DFT (PBEsol) run on Ba3ZrTi2O9 (space group No. 35), -0.8% equibiaxial strain in (100) (remark: doubtful) finished: directionally averaged hole effective mass (harmonic mean) = 1.159 m0
DFT (PBE) run on Mn2SeTe (space group P2/m), -1.5% uniaxial strain along [001] finished: net magnetization = 0.0 μB per atom
PET-OMat-S (machine-learned potential) run on Au2AgSb (space group No. 187) finished: lowest zone-center optical phonon frequency (negative if imaginary) = 69.30 cm⁻¹
rev-vdW-DF2 run on InGaSe2, free-standing 2D crystal (remark: doubtful) finished: IP = 6.0 eV
PET-OMat-S+D3(BJ) (machine-learned potential) run on Sb8Te3Se9 (space group No. 6), +1% [010] uniaxial strain finished: elastic strain energy = 0.419 meV atom⁻¹, uniaxial stress (tension positive) = 0.470 GPa
DFT (PBE) run on TiMoRe2 (space group No. 225), biaxially strained by -3% in the (110) plane, cell otherwise fixed finished: calculated band-gap energy = 0.0 eV
DFT (PBEsol) run on GeSi4 (space group No. 166) finished: directionally averaged hole effective mass (harmonic mean) = 0.189 m0
r2SCAN meta-GGA run on WMoTe4, free-standing 2D crystal finished: total DOS at the Fermi energy = 0.119 states/eV per atom
DFT (PBEsol) run on CdZn3S3Se (space group No. 6), +1% equibiaxial strain in (001) finished: longest center-to-vertex distance in the Zn coordination polyhedron = 2.471 angstrom, (001) out-of-plane strain = -0.911 %
MACE-MPA-0 (machine-learned potential) run on Ba2ZnGeO5 (space group Pmm2) finished: enthalpy of formation = -2.1 eV per atom
AM05 run on Co3Fe (space group No. 221) finished: mean density of states in a window of roughly ±0.2 eV centred on EF = 1.294 states/eV per atom, mean Fermi velocity ⟨vF⟩ = 2.612 10⁵ m/s, DOS spin polarization near EF = -37.66 %, largest atomic spin magnetic moment = 2.440 Bohr magnetons
GW (G0W0 from PBE) run on YSc2InN4 (space group No. 10) finished: calculated lowest direct band-gap energy E_dir = 1.528 eV
r2SCAN meta-GGA run on AgCd (space group P4/mmm) (remark: doubtful: it relaxed to a cell whose proportions differ from the given one's by over 8%) finished: mean density of states in a window of roughly ±0.2 eV centred on EF = 0.246 states/eV per atom, mean Fermi velocity ⟨vF⟩ = 15.11 10⁵ m/s
AM05 run on HfSi (hafnium monosilicide) (space group No. 65), input structure: Amm2 (No. 38) (remark: doubtful: it includes the strain energy of another functional's geometry) finished: relative total energy (Cmmm phase taken as zero) = 0.10 meV atom⁻¹
DFT (PBEsol) run on CaPbPt3O8 (space group No. 160) finished: directionally averaged hole effective mass (harmonic mean) = 1.359 m0
DFT-LDA run on CdScGaC2 (space group No. 115) finished: enthalpy of formation = 0.8 eV per atom
r2SCAN meta-GGA run on wurtzite germanium carbide finished: enthalpy of formation = 0.3 eV per atom
DFT (PBEsol) run on Ca2TiSnO6 (space group P4mm) (remark: doubtful) finished: me* = 0.68 m0
PET-OMat-S (machine-learned potential) run on Y2InN3 (space group No. 139) finished: Hill-averaged shear modulus GH = 98.13 GPa, Young's modulus (Voigt–Reuss–Hill average) = 240.8 GPa, single-crystal elastic constant C11 = 282.8 GPa, single-crystal elastic constant C12 = 53.08 GPa, single-crystal elastic constant C13 = 96.23 GPa, single-crystal elastic constant C33 = 268.5 GPa
DFT-LDA run on B20 manganese monosilicide (space group No. 198), +1% equibiaxial strain in (001) finished: net magnetization = 0.4 μB per atom; vs experiment: unstrained MnSi (B20, P213): saturation moment per atom = 0.2 μB (spontaneous moment per Mn; helimagnetic in zero field)
DFT (PBEsol) run on YAlO3 (space group R-3c) finished: calculated density = 5.417 g/cm3, nearest-neighbor distance averaged over all atoms = 1.956 angstrom, lattice parameter a = 5.257 angstrom, unit-cell edge length c = 12.60 angstrom, mean distance d_avg of the 6 nearest atoms from the Y site = 2.425 angstrom; vs experiment: YAlO3 (Pnma): density = 5.37 g/cm³ (298 K, Ce-activated)
DFT-LDA run on ZrGe3O8 (space group P2/m) finished: ε(0) = 17
PBE0@PBE run on Mg2CdZn3Se6 (space group P3m1), +1% biaxial strain in the (11-20) plane, other dimensions held finished: calculated lowest direct band-gap energy E_dir = 2.693 eV
DFT (PBE) run on beta-NaFeO2-type magnesium silicon nitride, +1.6% equibiaxial strain in (001) finished: calculated band-gap energy = 3.7 eV; vs experiment: unstrained MgSiN2 (wurtzite-type superstructure, orthorhombic, Pna21): band gap = 5.6 eV (powder, X-ray absorption and emission spectroscopy)
DFT (PBEsol) run on Ga2B3P5 (space group No. 44), +1.2% [001] uniaxial strain finished: longest center-to-vertex distance in the P coordination polyhedron = 2.050 angstrom, avg. transverse strain εT = -0.292 %
r2SCAN meta-GGA run on ZnCdIn4Se8 (space group No. 5) finished: me* = 0.15 m0
rigid-ion Morse (force field) run on MgZnO2 (space group No. 8), -1% [100] uniaxial strain finished: volume per atom = 12 Å3/atom
vdW-DF run on thortveitite-type manganese pyrovanadate, +1.2% [010] uniaxial strain finished: volume per atom = 13 Å3/atom; vs experiment: unstrained Mn2V2O7 (C2/m): volume = 12.85 Å³/atom (diffraction)
HSE06@PBE run on In4TeSeS2, sheet (remark: doubtful) finished: CBM depth below vacuum = 4.0 eV
DFT (PBEsol) run on rocksalt lead selenide finished: calculated density = 8.364 g/cm3, nearest-neighbor distance averaged over all atoms = 3.051 angstrom, lattice parameter a = 6.103 angstrom, mean distance d_avg of the 6 nearest atoms from the Pb site = 3.051 angstrom; vs experiment: density = 8.274 g/cm³ (NaCl type, 300 K), a = 6.117 Å (cubic)
DFT (PBE) run on AlVSe4 (space group No. 82), -1.2% equibiaxial strain in (001) finished: calculated lowest direct band-gap energy E_dir = 0.752 eV
DFT (PBEsol) run on ZnIn2Se4 (zinc indium selenide) (space group No. 39), +2.4% equibiaxial strain in (001) finished: longest center-to-vertex distance in the Se coordination polyhedron = 2.654 angstrom, (001) out-of-plane strain = -2.522 %